At the PBEsol level, thallium arsenic selenide in R3m, rhombohedral shows an E_form of -0.26 eV atom⁻¹.
At the LDA level, ZrTi2N3(0 0 1) surface in Immm, orthorhombic (d_slab = 18.6 Å) shows a work function of 3.74 eV.
At the PBEsol level, TaWN2(11-20) surface in P3m1, trigonal (d_slab = 9.0 Å) (remark: doubtful: it includes the strain energy of another functional's geometry) shows a γ_surf of 1.37 J/m².
At the rev-vdW-DF2 level, Sb4SeTe5 in C2/m, monoclinic shows an E_form of -0.16 eV atom⁻¹.
At the PBEsol level, a slab cut parallel to the (11-20) plane of LiSn2As2 (thickness ≈ 8 Å, Zn substituted for the outermost Sn) shows an ionization potential of 4.63 eV.
According to r²SCAN, a neutral oxygen monovacancy (V(O)) (next to 1 Cu, 2 Ga and 1 In) in Cu2InGaO4 in Pmma, orthorhombic (32 atoms/cell) has an average displacement of first-nearest-neighbor atoms away from the defect site of -0.078 angstrom and a displacement d_max of the most displaced host atom of 0.800 angstrom.
According to PBE+D3, a neutral lithium monovacancy (V(Li)) in LiAlSn2O6 in R3, rhombohedral (40-atom supercell, referenced to the pure elements) (remark: doubtful: it includes the strain energy of another functional's geometry) has a formation enthalpy of 5.84 eV.
At the HSE06@PBE level, silicon shows a theoretical max. energy gap near EF of 1.149 eV and a theoretical HOMO-LUMO gap of 1.149 eV. Experiment gives Si (Fd-3m) a band gap of 1.1 eV (diamond cubic).
According to LAK, HfTiSiGe in Pmmm (remark: doubtful: it includes the strain energy of another functional's geometry) has a ΔE_mix vs. Pmmm Ti2SiGe and Pmmm Hf2SiGe of 12.10 meV per atom.
According to SevenNet-0 (machine-learned potential), Si3GeN4O2 in P1, triclinic has an E_form of -1.41 eV atom⁻¹.
At the PBE level, Nb4TaC4N in Amm2 shows an avg. distance from C to its 6 NNs of 2.264 angstrom.
At the r2SCAN+D3(BJ) level, W2Mo2Se3Te5 in Pm, monoclinic shows an average DOS within approximately ±0.4 eV of the Fermi level of 0.245 states/eV per atom.
According to PBEsol, a neutral aluminum-on-gallium antisite defect (Al(Ga)) (site 1 of 4) in Ga2AlN3 in P3m1, trigonal (48-atom supercell, referenced to the pure elements) has a formation enthalpy of -1.78 eV.
At the SevenNet-l3i5 (machine-learned potential) level, ScZn2Te3H(11-20) surface in P-6m2, hexagonal (d_slab = 9.7 Å) shows a γ_surf of -0.08 J/m².
At the r²SCAN level, SnPbZrTiO6 in Imm2 shows a hole effective mass mh* harmonically averaged over directions of 0.588 mₑ.
According to PBEsol, YCo5 in P6/mmm, hexagonal has an a-axis length of 4.839 angstrom and a lattice constant c of 3.896 angstrom. As measured, it has a = 4.928, c = 3.992 Å (CaCu5 type).